LuI<sub>3</sub>O<sub>9</sub> (P2<sub>1</sub>/c), on the lattice of EuI3O9 / PBEsol / G<sub>VRH</sub> 27.07 GPa / polycrystalline Young's modulus (Hill) 60.42 GPa / Poisson's ratio (Voigt–Reuss–Hill average) 0.116 / longitudinal sound velocity v<sub>l</sub> (polycrystalline) 3.181 km s⁻¹ / polycrystalline transverse sound velocity 2.097 km s⁻¹
Sn<sub>2</sub>H<sub>2</sub>Cl<sub>4</sub> (P2<sub>1</sub>/c), at 1.5 GPa / GLLB-SC / hole conductivity effective mass (directional harmonic mean) 1.516 m_0
Mn-Ni-Bi compound Mn<sub>6</sub>NiBi<sub>2</sub> (P-62m), -2% biaxial strain in the (10-10) plane / PBEsol / theoretical VBM–CBM gap 0.00 eV
NaCl-type PuSb / LDA / density of electronic states g(E) within roughly 0.2 eV on either side of the Fermi level 4.555 states/eV per atom / mean Fermi velocity ⟨v<sub>F</sub>⟩ 0.618 10⁵ m/s / spin polarization ratio near the Fermi energy 97.54 % / maximum site-projected spin moment 4.780 Bohr magnetons [experiment: ordered moment = 0.75 μB (single crystal, for Pu, neutron diffraction)]
NiAgCu6 (P2/m) / SevenNet-0 (machine-learned potential) / G<sub>VRH</sub> 36.22 GPa / polycrystalline Young's modulus (Hill) 99.73 GPa / Poisson's ratio (Voigt–Reuss–Hill average) 0.377 / longitudinal sound velocity v<sub>l</sub> (polycrystalline) 4.489 km s⁻¹ / polycrystalline transverse sound velocity 1.997 km s⁻¹ / elastic Debye temperature θ<sub>D</sub> 288.9 K
Ge3SeTe2 (Pmmn) / HSE06 / theoretical VBM–CBM gap 0.63 eV
C<sub>14</sub>H<sub>24</sub>N<sub>2</sub>NiO<sub>15</sub>P<sub>4</sub> (C2/c), -1% biaxial strain in the (001) plane / LDA / maximum site-projected spin moment 1.530 Bohr magnetons
Cs<sub>2</sub>InH<sub>5</sub> (cesium indium hydride) (P4/mmm), +1% uniaxial strain along [110] / HSE06 / theoretical minimum direct band gap 2.910 eV / hole conductivity effective mass (directional harmonic mean) 0.795 m_0 / ΔE vs. the undeformed cell 0.068 meV per atom / σ<sub>uniaxial</sub> (tensile > 0) 0.150 GPa
Fe3Pt12Al (P4/mmm), +2.25% biaxial strain in the (001) plane, other dimensions held / PBEsol / magnetization M 0.30 Bohr magnetons per atom
CoNi4 (I4/m), +3% shear strain between [110] and [001] / PBEsol+DMFT / largest paramagnetic-state d-shell local moment at long times 1.261 Bohr magnetons / instantaneous d-shell moment (maximum over sites) 1.744 Bohr magnetons / quasiparticle mass renormalization 2.586
PtSrTeO<sub>6</sub> (P312) / PBEsol / average electron effective mass 2.37 m_0
HoSH (P-6m2) / SevenNet-l3i5 (machine-learned potential) / enthalpy of formation -1.54 eV atom⁻¹
Ni2AuSn4 (R-3m) / r2SCAN / cell volume per atom 19.7 Å3/atom
GaIn<sub>3</sub>As<sub>2</sub>Sb<sub>2</sub> (Pmm2), -0.5% uniaxial strain along [010] / PBEsol / cell volume per atom 29.7 Å3/atom
Ge<sub>2</sub>Te<sub>5</sub> (C2/m), +5.4% shear strain between [100] and [010] / B3LYP (remark: doubtful) / theoretical minimum direct band gap 1.135 eV
FeCo15Ni4 (P4/mmm) / vdW-DF2 / theoretical VBM–CBM gap 0.00 eV
Hg<sub>4</sub>SSe<sub>2</sub>Te (P-4m2) / PET-OMAD-S (machine-learned potential) / cell volume per atom 29.3 Å3/atom
HgBrI (Cmc21), at 1 GPa / DD-RSH-CAM / theoretical VBM–CBM gap 3.63 eV [experiment: HgBrI (alloy, Cmc21) at ambient pressure: band gap = 2.7 eV (approximate absorption edge from UV-vis diffuse reflectance)]
Nb-Pt-Cu compound NbPtCu<sub>4</sub> (F-43m), +2.4% biaxial strain in the (001) plane / PET-MAD-S 1.6 (machine-learned potential) / ΔE vs. the undeformed cell 13.68 meV per atom / average in-plane stress (tensile positive) 6.997 GPa
NbNi<sub>2</sub>Si<sub>3</sub> (niobium nickel silicide) (R3m) / PET-OMat-S (machine-learned potential) / cell volume per atom 14.4 Å3/atom
V<sub>4</sub>NiGaC<sub>2</sub> (vanadium nickel gallium carbide) (P-6m2) / rSCAN / cell volume per atom 11.2 Å3/atom
Ga<sub>2</sub>S<sub>2</sub>Te (I4<sub>1</sub>md) / r2SCAN (remark: doubtful) / hole conductivity effective mass (directional harmonic mean) 1.701 m_0
Cs<sub>2</sub>AgAuS<sub>2</sub> (cesium silver gold sulfide) (Pmma) / MS1 (remark: doubtful: it includes the strain energy of another functional's geometry) / energy relative to the P-6m2 ordering with 0% unlike pairs 5.102 meV per atom
Cd<sub>2</sub>Sn<sub>3</sub>O<sub>8</sub> (cadmium tin oxide) (C2/m) / RS-DDH / theoretical minimum direct band gap 3.376 eV
ordered Cd<sub>0.25</sub>Mg<sub>0.75</sub>Se (Pmm2) / HSE03 / theoretical VBM–CBM gap 2.70 eV
ordered AlAs<sub>0.75</sub>Sb<sub>0.25</sub> (P-4m2) / LDA / theoretical VBM–CBM gap 0.93 eV
Ta-Al-Pb compound Ta<sub>4</sub>AlPb (I422) / r2SCAN+SOC / enthalpy of formation 0.24 eV atom⁻¹
Ti-Ag compound Ti<sub>2</sub>Ag<sub>5</sub> (I4/mmm) / AM05 / density of electronic states g(E) within roughly 0.2 eV on either side of the Fermi level 0.458 states/eV per atom
Co5B2 (Cmmm) / mBEEF / magnetization M 0.99 Bohr magnetons per atom
Ti<sub>3</sub>Se<sub>4</sub> (titanium selenide) (C2/m), at 4 GPa / PBEsol / cell length a 13.16 angstrom / b 3.417 angstrom / c lattice constant 6.306 angstrom / crystallographic density D<sub>x</sub> 6.075 g/cm³ / average nearest-neighbour interatomic distance 2.515 angstrom / smallest first-neighbour distance of titanium 2.499 angstrom
Cs<sub>2</sub>Cu<sub>2</sub>HfSe<sub>4</sub> (cesium copper hafnium selenide) (C222) / r2SCAN / theoretical minimum direct band gap 2.263 eV
Pb5SnTe6 (C2/m) / WC (remark: doubtful) / average electron effective mass 0.12 m_0